DFT results

With DFT (PBE), we obtain for RuTiSr₂O₆ (space group P4/mmm, no. 123) ((001) plane strained biaxially by -1.5%) an a-axis lattice constant of 5.530 Å, a unit cell dimension c of 3.931 Å, a theoretical density of 5.804 g/cm^3, an average nearest-neighbour interatomic distance of 2.111 Å, a shortest Ru nearest-neighbour distance of 1.965 Å and a longest Ru–neighbour distance in the first coordination sphere of 1.974 Å.
Calculations on Re₃B (space group Cmcm, no. 63) (at p = 9 GPa) with DFT (PBE) yield an a-axis lattice constant of 2.881 Å, a lattice constant b of 9.329 Å, a unit cell dimension c of 7.282 Å, a theoretical density of 19.32 g/cm^3, an average nearest-neighbour interatomic distance of 2.218 Å and a shortest Re nearest-neighbour distance of 2.204 Å. In the lab, Re3B (Cmcm) shows a = 2.89, b = 9.313, c = 7.258 Å (diffraction, on the paper's own axes). In the lab, Re3B (Cmcm) at ambient pressure shows a density of 19.4 g/cm³.
With DFT-LDA, we obtain for HfSnSiO₆ (space group P2, no. 3) (-3% uniaxial strain parallel to [010]) an a-axis lattice constant of 5.637 Å, a lattice constant b of 6.092 Å, a unit cell dimension c of 5.719 Å, a theoretical density of 3.976 g/cm^3, an average nearest-neighbour interatomic distance of 1.749 Å and a shortest O nearest-neighbour distance of 1.616 Å.
With DFT (r2SCAN), we obtain for SiGe3O8 (space group C2) (-1% uniaxial strain along [010]) an a-axis lattice constant of 7.063 Å, a lattice constant b of 6.972 Å, a unit cell dimension c of 7.033 Å, a theoretical density of 3.586 g/cm^3, an average nearest-neighbour interatomic distance of 1.694 Å and a shortest O nearest-neighbour distance of 1.622 Å.
With DFT (PBEsol), we obtain for Zn₅MgO₆ (space group P3m1, no. 156) (-1.5% uniaxial strain parallel to [11̄00]) an a-axis lattice constant of 3.216 Å, a unit cell dimension c of 15.65 Å, a theoretical density of 5.240 g/cm^3, an average nearest-neighbour interatomic distance of 1.970 Å, a shortest O nearest-neighbour distance of 1.956 Å and a longest O–neighbour distance in the first coordination sphere of 1.981 Å.
Calculations on Hf2Si3C5 (space group R3m) (+1% biaxial strain in the (0001) plane) with DFT (PBE) yield an a-axis lattice constant of 3.312 Å, a unit cell dimension c of 40.70 Å, a theoretical density of 6.458 g/cm^3, an average nearest-neighbour interatomic distance of 1.954 Å, a shortest C nearest-neighbour distance of 1.857 Å and a longest C–neighbour distance in the first coordination sphere of 2.104 Å.
Calculations on Zr₃Pb₂CaO₉ (space group P4mm, no. 99) ((001) plane strained biaxially by -0.5%) with DFT (PBEsol) yield an a-axis lattice constant of 4.068 Å, a unit cell dimension c of 12.89 Å, a theoretical density of 6.787 g/cm^3, an average nearest-neighbour interatomic distance of 2.112 Å, a shortest Ca nearest-neighbour distance of 2.392 Å and a longest Ca–neighbour distance in the first coordination sphere of 2.392 Å.
With DFT (PBEsol), we obtain for RhLaSi₃ (space group I4mm, no. 107) an a-axis lattice constant of 4.239 Å, a unit cell dimension c of 9.795 Å, a theoretical density of 6.152 g/cm^3, an average nearest-neighbour interatomic distance of 2.519 Å, a shortest Rh nearest-neighbour distance of 2.369 Å and a longest Rh–neighbour distance in the first coordination sphere of 2.370 Å. In the lab, it shows a = 4.269, c = 9.829 Å (BaNiSn3 type, powder x-ray diffraction).
Calculations on Ga₂InN₃ (space group Cm, no. 8) with DFT (PBE) yield an a-axis lattice constant of 5.776 Å, a lattice constant b of 10.02 Å, a unit cell dimension c of 5.782 Å, a theoretical density of 6.237 g/cm^3, an average nearest-neighbour interatomic distance of 1.997 Å and a conventional-cell β of 109.4 deg.
Calculations on In₂B₂N₃P (space group Pmm2, no. 25) (at p = 2 GPa) with rev-vdW-DF2 yield an a-axis lattice constant of 3.126 Å, a lattice constant b of 6.014 Å, a unit cell dimension c of 5.828 Å, a theoretical density of 4.914 g/cm^3, an average nearest-neighbour interatomic distance of 1.661 Å and an avg. 1NN shell distance (In site) of 2.087 Å.
Calculations on PdPt₃Fe₁₂ (space group I4/mmm, no. 139) (-1% uniaxial strain parallel to [001]) with DFT (PBEsol) yield an a-axis lattice constant of 5.203 Å, a unit cell dimension c of 14.59 Å, a theoretical density of 11.45 g/cm^3, an average nearest-neighbour interatomic distance of 2.586 Å, a shortest Fe nearest-neighbour distance of 2.583 Å and a longest Fe–neighbour distance in the first coordination sphere of 2.602 Å.
Calculations on Ti₃SrBa₂O₉ (space group Pmm2, no. 25) (+0.5% uniaxial strain parallel to [100]) with DFT (r2SCAN) yield an a-axis lattice constant of 3.979 Å, a lattice constant b of 11.87 Å, a unit cell dimension c of 4.012 Å, a theoretical density of 5.696 g/cm^3, an average nearest-neighbour interatomic distance of 2.092 Å and a shortest Ba nearest-neighbour distance of 2.788 Å.
With DFT (PBEsol), we obtain for La2CdSnO6 (space group P21/c) an a-axis lattice constant of 8.297 Å, a lattice constant b of 5.698 Å, a unit cell dimension c of 5.978 Å, a theoretical density of 7.109 g/cm^3, an average nearest-neighbour interatomic distance of 2.146 Å and a conventional-cell β of 90.15 deg.
With rev-vdW-DF2, we obtain for SnPb₄SeTe₄ (space group P4mm, no. 99) an a-axis lattice constant of 3.910 Å, a unit cell dimension c of 20.17 Å, a theoretical density of 8.277 g/cm^3 and an average nearest-neighbour interatomic distance of 3.211 Å.
Calculations on PtRu₃ (space group Pm3̄m, no. 221) with DFT (PBE) yield an a-axis lattice constant of 3.840 Å, a theoretical density of 14.61 g/cm^3 and an average nearest-neighbour interatomic distance of 2.716 Å.
With DFT (PBE), we obtain for BiInAu₄ (space group P6̄m2, no. 187) (at p = 8 GPa) an a-axis lattice constant of 4.876 Å, a unit cell dimension c of 5.775 Å, a theoretical density of 15.53 g/cm^3, an average nearest-neighbour interatomic distance of 2.816 Å and an avg. 1NN shell distance (Au site) of 3.002 Å.
With DFT-LDA, we obtain for a nanosheet of Bi₂Se₂Te an a-axis lattice constant of 4.168 Å, an average nearest-neighbour interatomic distance of 2.910 Å, an out-of-plane distance between the outermost atoms of 7.218 Å, a shortest Se nearest-neighbour distance of 2.839 Å and a longest Se–neighbour distance in the first coordination sphere of 2.839 Å.
Calculations on ZrMoN2 (space group P-3m1) (+2% uniaxial strain along [1-100]) with DFT (PBE) yield an a-axis lattice constant of 3.013 Å, a unit cell dimension c of 5.824 Å, a theoretical density of 7.903 g/cm^3, an average nearest-neighbour interatomic distance of 2.236 Å, a shortest Zr nearest-neighbour distance of 2.306 Å and a longest Zr–neighbour distance in the first coordination sphere of 2.314 Å.
With PBE+D3(BJ), we obtain for PtNbS₄ (space group P2/m, no. 10) an a-axis lattice constant of 5.426 Å, a lattice constant b of 3.498 Å, a unit cell dimension c of 5.963 Å, a theoretical density of 6.107 g/cm^3, an average nearest-neighbour interatomic distance of 2.425 Å and a conventional-cell β of 90.84 deg.
Calculations on CuGaInO₄ (space group R3m, no. 160) with DFT (PBE) yield an a-axis lattice constant of 3.428 Å, a unit cell dimension c of 24.90 Å, a theoretical density of 6.136 g/cm^3, an average nearest-neighbour interatomic distance of 1.998 Å, a shortest Cu nearest-neighbour distance of 1.992 Å and a longest Cu–neighbour distance in the first coordination sphere of 2.166 Å.
With DFT (PBEsol), we obtain for sphalerite (ZnS) ((111) plane strained biaxially by +0.5%) an a-axis lattice constant of 5.366 Å, a theoretical density of 4.188 g/cm^3, an average nearest-neighbour interatomic distance of 2.320 Å, a shortest Zn nearest-neighbour distance of 2.320 Å, a longest Zn–neighbour distance in the first coordination sphere of 2.325 Å and a strain along the (111) plane normal of -0.318 %. Measurements on unstrained ZnS (sphalerite, F-43m) find a density of 4.088 g/cm³ (at STP). Measurements on unstrained ZnS (zincblende, F-43m) find a = 5.409 Å (pure end member of linear composition fit).
With DFT (r2SCAN), we obtain for Pd₃PtGe₂Si₂ (space group Pm, no. 6) (at p = 2 GPa) an a-axis lattice constant of 5.651 Å, a lattice constant b of 3.551 Å, a unit cell dimension c of 6.130 Å, a theoretical density of 9.662 g/cm^3, an average nearest-neighbour interatomic distance of 2.445 Å and a shortest Pt nearest-neighbour distance of 2.403 Å.
Calculations on SnZnTa₂ (space group Pmmm, no. 47) ((001) plane strained biaxially by -0.8%) with DFT (PBE) yield an a-axis lattice constant of 2.892 Å, a lattice constant b of 4.291 Å, a unit cell dimension c of 5.794 Å, a theoretical density of 12.61 g/cm^3, an average nearest-neighbour interatomic distance of 2.838 Å and a shortest Ta nearest-neighbour distance of 2.784 Å.
Calculations on CoInO₃ (space group Pm3̄m, no. 221) with DFT (PBEsol) yield an a-axis lattice constant of 3.701 Å, a theoretical density of 7.266 g/cm^3 and an average nearest-neighbour interatomic distance of 2.004 Å.